Computed values

formula, space group, functional, remark, bulk modulus B0 [GPa], expt.
Hf1 Mo1 Nb2 O6, "R3, no. 146", PET-OMat-S (machine-learned potential), doubtful: it relaxed to a cell whose proportions differ from the given one's by over 8%, 177, -
Al1 Ga4 In1 P4 Sb2, "P1, no. 1", DFT-PBEsol, doubtful: it relaxed to a cell whose proportions differ from the given one's by over 8%, 69, -
ZB InP, -, DFT-r2SCAN, -, 68, bulk modulus = 71 GPa (from measured elastic constants)
As2 Sc1 Y1, "R3̄m, no. 166", DFT-r2SCAN, -, 86, -
Ge4 Si1 Sn1, "P3m1, no. 156", PET-OMAD-S (machine-learned potential), -, 61, -
C2 Mo2 N1 Nb1, "Amm2, no. 38", DFT-r2SCAN, -, 348, -
Al5 Rh4 Ru1, "P4/m, no. 83", DFT-PBEsol, -, 215, -
Cl1 I1 N2 Sr4, "R3̄m, no. 166", PET-OMat-S (machine-learned potential), -, 43, -
MgCd2Hg3Te6, P3m1, PET-MAD-S 1.6+D3(BJ) (machine-learned potential), -, 40, -
CoPt5, P4/mmm, DFT-PBEsol, -, 275, -
Mn1 O3 Sr2, "Immm, no. 71", DFT-PBEsol, -, 101, -
TiIrRuAl6, P4mm, DFT-PBEsol, -, 119, -
C1 Hf1 Mo2 N2, "I4mm, no. 107", MACE-MPA-0 (machine-learned potential), -, 334, -
CrAlGa3, R-3m, DFT-PBEsol, -, 99, -
Ag2 Cd1 Ge1 Se3 Te1, "Cm, no. 8", PET-OMat-S (machine-learned potential), -, 43, -
Au1 Cu1 In2 Te4, "I4̄, no. 82", SevenNet-0 (machine-learned potential), -, 41, -